Crystal & Symmetry & System & Method & Result & observed \\
\hline
LiAgTeBr₆ & R3 & - & rVV10 & calculated band gap 1.8 eV & - \\
Ta₂Co & I4/mcm & -1% isotropic strain within the (001) plane & r2SCAN+SOC & V/N 15 Å^3/atom & unstrained Ta2Co (I4/mcm): volume 15.49 Å³/atom (diffraction) \\